| formula | symmetry | lab value | theory | cell volume per atom [Å3/atom] |
|---|---|---|---|---|
| LaZn2Ga2 | Fmmm | - | DFT-PBEsol | 19.0 |
| NiSe | P-3m1 | NiSe (P63/mmc): volume = 15.51 Å³/atom (diffraction) | rVV10 | 19.4 |
| SrIrZn2 | R-3m, no. 166 | - | PET-OMAD-S (machine-learned potential) | 20.9 |
| V6MoMn | Cmmm, no. 65 | - | SevenNet-0 (machine-learned potential) | 13.4 |